Computed values

compound & space group & theory & atomic volume [A^3/atom] & experiment \\
\hline
Pb$_{2}$V$_{3}$O$_{9}$ & Cc, No. 9 & r2SCAN+U & 13.7 & Pb2V3O9 (P1): volume 13.55 Å³/atom (293 K, diffraction) \\
Sr$_{2}$Sc$_{2}$(B$_{2}$O$_{5}$)(BO$_{3}$)$_{2}$ & P-1, No. 2 & r2SCAN+rVV10 & 11.5 & volume 11.60 Å³/atom (diffraction) \\